Calculated properties

Formula, Space group, Case, experiment, Theory, Result
Ag5Sr, F-43m, -, "Ag5Sr (hexagonal, P6/mmm): density 8.16 g/cm³", DFT (PBEsol), lattice constant a 7.837 Å; density 8.652 g/cm³; mean distance to the nearest neighbour 2.920 Å
tetradymite-type Sb2SeTe2, R-3m, -1% biaxial strain in the (11-20) plane, "unstrained Sb2SeTe2 (rhombohedral tetradymite, R-3m): a = 4.178, c = 29.896 Å (300 K, hexagonal setting, powder XRD)", r2SCAN+D3(BJ), lattice constant a 4.170 Å; lattice constant c 30.01 Å; density 6.323 g/cm³; mean distance to the nearest neighbour 2.971 Å; shortest distance from Te to its first shell of neighbours 2.967 Å; longest distance from Te to its first shell of neighbours 2.977 Å
HfTiSSe3, Pm, -, -, r2SCAN+rVV10, lattice constant a 6.072 Å; lattice constant b 3.624 Å; lattice constant c 6.270 Å; density 5.962 g/cm³; mean distance to the nearest neighbour 2.524 Å; β of the conventional cell 90.07 °
In3NP2, P3m1, -, -, r2SCAN meta-GGA, lattice constant a 3.965 Å; lattice constant c 9.776 Å; density 5.246 g/cm³; mean distance to the nearest neighbour 2.362 Å; shortest distance from In to its first shell of neighbours 2.173 Å; longest distance from In to its first shell of neighbours 2.547 Å